compound	space group	case	theory	remark	result	experiment
GaAlSeS2	P3c1	-	r²SCAN+rVV10	-	formation enthalpy -1.0 eV per atom	-
Cs2MgI2Cl2	I4/mmm	-	r²SCAN+rVV10	-	calculated smallest direct band-gap energy E_g,dir 4.08 eV	-
AcTc2Ge2	I4/mmm	-	r2SCAN	the magnetic order is undecided	magnetic moment per atom 0.4 μB/atom	-
AcSi2 (1 0 3)	I4_1/amd	-	r²SCAN+rVV10	-	workfunction 3.9 eV	-
LuHfTaO6	P212121	(201) surface, against: GaAs	HSE06, as a correction to r²SCAN	about 0.8 eV more on a face of like energy	HSE06 ionization potential 7.48 eV; electron affinity χ calculated with HSE06 1.71 eV	-
RbTlIn2Te4	P4/mcc	-	r²SCAN+rVV10	-	incompressibility 24 GPa	-
ordered Ga0.5Al1.5O3	R3	-	HSE06	-	formation enthalpy -2.8 eV per atom	-
CuV2O6	C2/c	-	r²SCAN+U	-	incompressibility 19 GPa	-
GdLuGaAlO6	P-1	-	HSE06	-	calculated smallest direct band-gap energy E_g,dir 6.71 eV; theoretical density 8.25 g/cm^3; energy relative to competing phases 42 meV per atom	-
Na2SrTeI2 (0 0 1)	P4/nmm	-	r²SCAN+rVV10	-	semi-local DFT electron affinity (EA) 2.53 eV; ionization energy (IE) calculated with a semilocal XC functional 4.70 eV	-
ordered Hg0.25Cd0.75Se	P-43m	-	r²SCAN+rVV10	-	formation enthalpy -0.6 eV per atom	-
Ac2CoHfO6	P2_1/c	-	r²SCAN+U	-	theoretical density 9.44 g/cm^3; energy relative to competing phases -30 meV per atom	-
Be2GeO4	P-1	-	HSE06	-	calculated smallest direct band-gap energy E_g,dir 5.45 eV; calculated E_g (with SOC) 5.42 eV	-
Bi2NiO4	P4/ncc	-	HSE06	-	formation enthalpy -1.2 eV per atom	-
LaAl3O6	C2/c	-	r²SCAN+rVV10	-	formation enthalpy -3.4 eV per atom	-
Ba2Sr2O(O2)3	P4/mmm	-	HSE06	-	mean atomic volume 16 Å³ per atom	-
Rb2TiSi3O9	P6_3/m	-	r2SCAN	-	theoretical density 3.60 g/cm^3; energy relative to competing phases -36 meV per atom; E_coh 6.02 eV per atom	-
Ca5Y4Ge10	Cmmm	(010) surface	r2SCAN	-	surface formation energy 0.5 J m⁻²	-
La6Co11Ga3	I-42m	-	r²SCAN+rVV10, with faces that a learned potential relaxed and DFT didn't	-	E_form of a 5 nm particle from MLFF-relaxed slabs not re-relaxed in DFT 0.018 eV per atom	-
Nb5Se4 (3 1 0)	I4/m	-	r2SCAN	-	workfunction 3.9 eV	-
LaMn3Ti4O12	Im-3	-	r2SCAN	-	modulus of rigidity 109 GPa; Young's modulus 279 GPa	-
NaCu5V2O12	Pn-3	-	r2SCAN	-	mean atomic volume 9 Å³ per atom	-
Cr2ZrO8	Pmn2_1	-	r2SCAN	-	incompressibility 28 GPa	-
Y2AuAlO5	P31m	-	r2SCAN	-	calculated electronic band gap 3.2 eV	-
Sc7Ta8N16	R-3m	-	r2SCAN	-	modulus of rigidity 140 GPa; Young's modulus 356 GPa	-
Li2(NH3)Te (0 0 1)	C2/m	-	band alignment in G0W0 (on r²SCAN's bands)	-	G0W0 ionization potential of the most stable surface 3.77 eV; EA (G0W0) -0.38 eV	-
Fe2O3	C2/m	-	r²SCAN+U	-	mean atomic volume 11 Å³ per atom	Fe2O3 (R-3c): volume = 10.06 Å³/atom (diffraction)
NbNF	Imma	-	r2SCAN	-	mean atomic volume 14 Å³ per atom	-
BaWS4	Pnma	-	r²SCAN+rVV10	-	theoretical density 4.54 g/cm^3; E_coh 5.06 eV per atom	-
MnCo	P4/mmm	-	PBEsol	-	maximum local magnetic moment 2.13 μB; μ_0M_s 0.00 T; abs(P(E_F)) 0.00 %	-
HgCd2BeO4	Pmn2_1	-	r2SCAN	-	modulus of rigidity 28 GPa; Young's modulus 79 GPa	-
TlTaF6	Pa-3	-	r2SCAN	-	theoretical density 5.88 g/cm^3; energy relative to competing phases 32 meV per atom; E_coh 5.09 eV per atom	-